Simulation summary

At the HSE06 level, Mg2Si2PSbAs2 in C2 shows a calculated E_gap of 1.57 eV.

According to vdW-DF2, CaCdCu4 in F-43m has a calculated E_gap of 0.00 eV.

According to HSE06+D3(BJ), monoclinic Sc3H2FBr3I3 in Cm has a calculated E_gap of 3.20 eV.

According to HSE06+D3(BJ), trigonal ZrTi2Se6 in P-3m1 (-3.6% uniaxial strain along [1-100]) has a calculated E_gap of 0.00 eV.

According to BLYP, RbKNaAs in P63mc (remark: doubtful: the gap is so narrow that the bands may be crossed or inverted) has a calculated E_gap of 0.08 eV.

At the AM05 level, tetragonal TaVRh2 in P4/mmm shows a calculated E_gap of 0.00 eV.

At the HSE06 level, tetragonal ZrPS in P4/nmm shows a calculated E_gap of 0.00 eV.

At the TASK level, monoclinic KNa2TlCl4 in P2/m shows a calculated E_gap of 5.56 eV.

At the evGW0@r2SCAN level, rhombohedral Hf3SeS5 in R3 shows a calculated E_gap of 2.14 eV. Measurements on Hf3SeS5 (alloy, P-3m1) find a band gap of 1.73 eV (300 K, optical absorption edge).

At the HSE12 level, tetragonal GaGe2Bi in I-42d shows a calculated E_gap of 0.00 eV.

At the HSE06 level, monoclinic ordered Sc0.25Al0.75N in Pm shows a calculated E_gap of 4.94 eV.

At the rMS-RPBEl level, hexagonal CaMgSn in P6_3mc shows a calculated E_gap of 0.00 eV.

At the HSE06 level, orthorhombic Na2CuAs in Cmcm shows a calculated E_gap of 1.29 eV.

According to rVV10, cubic CuAl3 in Pm-3n has a calculated E_gap of 0.00 eV.

At the rMS-RPBEl level, tetragonal Mg2LiNi in P4/mmm (on the lattice of Mg2PdNi) shows a calculated E_gap of 0.00 eV.

At the HSE06 level, trigonal LiInTe2 in P-3m1 shows a calculated E_gap of 0.78 eV. In the lab, LiInTe2 (chalcopyrite, I-42d) shows a band gap of 1.46 eV.

At the HISS level, MgVO3 in Cmcm (-0.8% biaxial strain in the (100) plane) shows a calculated E_gap of 5.47 eV.

According to r2SCAN+D3(BJ), orthorhombic ordered Sn0.6Si0.4 in Imm2 (-1% uniaxial strain along [010]) has a calculated E_gap of 0.00 eV.

At the r2SCAN+rVV10 level, TaNbMn2 in P4/mmm (on the lattice of HfNbMn2) shows a calculated E_gap of 0.00 eV.

At the HSE06+D3(BJ) level, trigonal Hf2ZrSe2Te4 in P3m1 (+1.6% uniaxial strain along [11-20]) shows a calculated E_gap of 0.00 eV.

According to r2SCANh, tetragonal InGa2Sb3 in I-4m2 has a calculated E_gap of 0.52 eV.

At the HSE06 level, L12 CrNi3 in Pm-3m (+2% uniaxial strain along [001]) shows a calculated E_gap of 0.00 eV.

According to HISS, rhombohedral Sc2YAl2N5 in R3m has a calculated E_gap of 1.70 eV.

According to GW (G0W0@r2SCAN), cubic CaF2 (-1.5% uniaxial strain along [111]) has a calculated E_gap of 10.86 eV. Measurements on unstrained CaF2 (Fm-3m) find a band gap of 12.0 eV.